First-principles data

Nb₅MoC₃N₃ (space group No. 156) by PBEsol => density of states within about 0.4 eV of the Fermi level 0.433 states/eV per atom
Ta3Hf4ZrSi8 (space group Pmm2) by PBE => density of states within about 0.4 eV of the Fermi level 0.521 states/eV per atom
YSc2N3 (space group P21/m) by PET-OMAD-S (machine-learned potential) => shear modulus (Hill average) 141.1 GPa, Young's modulus (Hill average) 337.9 GPa, highest zone-centre vibration of the computed cell 633.0 cm⁻¹, energy relative to the P2/m order -16.37 meV/atom, Poisson's ratio (Hill average) 0.198, longitudinal speed of sound in a polycrystal 8.642 km/s
ordered YSc₀.₅In₀.₅N₂ (space group No. 10), (001)-plane biaxial strain: -2.4%, cell clamped out of plane by r2SCAN => computed band gap 1.11 eV
GdNiBi (space group No. 216) by MACE-MPA-0 (machine-learned potential) => longitudinal speed of sound in a polycrystal 3.939 km/s, transverse speed of sound in a polycrystal 2.170 km/s, elastic Debye temperature 252.1 K
ordered Hf₀.₂₅Zr₀.₇₅S₂ (space group No. 215) by PBE => volume 20.7 Å³/atom
PbCaTiSnO₆ (space group No. 82) by revPBE (remark: doubtful) => hole mass (harmonic mean over directions) 1.609 m_e
Ge₄WPbO₈ (space group No. 10) by PET-MAD-S 1.6 (machine-learned potential) => volume 16.0 Å³/atom
B20 ruthenium monosilicide by LDA => computed band gap 0.21 eV [lab value: band gap = 0.26 eV (electrical transport)]
Al2AsP (space group R3m) by PBE+D3(BJ) => formation energy -0.49 eV/atom
2H-Si₀.₅Ge₀.₅, starting from the wurtzite structure by rVV10 (remark: doubtful: it includes the strain energy of another functional's geometry) => energy relative to the P63mc structure 2.55 meV/atom
TaNbAl10 (space group P312), +0.75% biaxial strain in the (0001) plane by PBE => energy relative to the unstrained cell 0.683 meV/atom, mean in-plane stress, positive in tension 1.129 GPa
cubic LaAlO3 (space group Pm-3m), -1% biaxial strain in the (111) plane by PBEsol (remark: doubtful) => hole mass (harmonic mean over directions) 0.898 m_e
ordered Ga₀.₈Al₀.₂Bi (space group No. 82) by PET-MAD-S 1.6 (machine-learned potential) => elastic constant C44 31.28 GPa, Poisson's ratio (Hill average) 0.260, longitudinal speed of sound in a polycrystal 3.238 km/s, transverse speed of sound in a polycrystal 1.843 km/s, elastic Debye temperature 191.8 K
ordered Ta₀.₂₅Nb₀.₇₅N (space group No. 25) by PBE (remark: doubtful) => mean electronic relative permittivity 24.00, long-wavelength refractive index (mean over directions) 4.899
K₄CrPtF₁₂ (space group No. 166) by HSEsol => largest spin moment on one atom 1.721 μB
Hg₃SeTe₂ (space group No. 156) by PBE => bulk modulus 36 GPa
Co₂₀Ga₃C₆ (space group No. 225) by PBE => volume 9.6 Å³/atom
perovskite potassium trifluorozincate (space group No. 221), uniaxial strain ε = -1.5% along [001] by GW (G₀W₀@PBE) => computed smallest direct gap 8.984 eV
ordered AlSe₀.₅S₀.₅ (space group No. 187), +3% isotropic strain within the (0001) plane by PBE+D3(BJ) => volume 23.9 Å³/atom
SeS (space group P2), at 3 GPa by PBE+D3(BJ) (remark: doubtful) => lattice constant c 6.753 Å, shortest distance from S to its first shell of neighbours 2.101 Å
t-platinum dibismuthide, -1.2% isotropic strain within the (0001) plane by PBE (remark: doubtful) => energy relative to the unstrained cell 2.511 meV/atom
ordered VSSe₀.₅Te₀.₅ (space group No. 156) by LDA => density of states within about 0.2 eV of the Fermi level 0.969 states/eV per atom, largest spin moment on one atom 0.000 μB
ZnSiN2 (space group R-3m) by GW (G₀W₀@PBE) => computed band gap 3.41 eV